DFT results

Within SevenNet-l3i5 (machine-learned potential), FePd2Pt (space group Pmmm) (-1.6% uniaxial strain along [010]) is found to have a V/N of 14.6 Å³ per atom.
ordered AlAs₀.₈₇₅P₀.₁₂₅ (space group #25) was studied in GFN1-xTB (tight binding), where its V/N equals 21.6 Å³ per atom.
Within PET-OMAD-S (machine-learned potential), NaMg14Nb (space group P-6m2) (+3% biaxial strain in the (11-20) plane) is found to have a V/N of 22.9 Å³ per atom.
Within r²SCAN, Ag₂Cu₃InSn₂ (space group #6) is found to have a V/N of 18.0 Å³ per atom.
K₂CuNiF₆ (space group #99) was studied in PBE+U, where its V/N equals 13.6 Å³ per atom.
Within PBE, TaCoAl (space group #65) (at 4.5 GPa) is found to have a V/N of 14.0 Å³ per atom.
PbCaSn2O6 (space group P4/mmm) was studied in PBE, where its V/N equals 13.7 Å³ per atom.
BaAl2HfO6 (space group R32) was studied in SevenNet-l3i5+D3(BJ) (machine-learned potential), where its V/N equals 10.8 Å³ per atom.
InAl2N3 (space group P3m1) (-1.5% biaxial strain in the (0001) plane) was studied in PET-OMat-S (machine-learned potential), where its V/N equals 12.1 Å³ per atom.
Within PET-OMAD-S (machine-learned potential), ZrSi₂O₆ (space group #21) (at 3 GPa) is found to have a V/N of 16.6 Å³ per atom.
Fe₂CoNi (space group #123) (under uniaxial strain of -0.5% in the [001] direction) was studied in PET-OMat-S (machine-learned potential), where its V/N equals 11.4 Å³ per atom.
Y₂TaPO₈ (space group #8) was studied in PBE, where its V/N equals 11.8 Å³ per atom.
Within rev-vdW-DF2, Ge₂VSbTe₅ (space group #156) (under uniaxial strain of +0.5% in the [112̄0] direction) is found to have a V/N of 27.8 Å³ per atom.
Within PET-OMAD-S (machine-learned potential), SnPbSeTe (space group #11) ((100) plane strained biaxially by +2.4%) is found to have a V/N of 30.6 Å³ per atom.
Mn2FeCo (space group Pmm2) (-2% uniaxial strain along [001]) was studied in MACE-MPA-0 (machine-learned potential), where its V/N equals 10.5 Å³ per atom.
Experimentally, Sn (I4/mmm) has a volume of 29.51 Å³/atom (diffraction). bct Sn (space group I4/mmm) was studied in r²SCAN, where its V/N equals 27.1 Å³ per atom.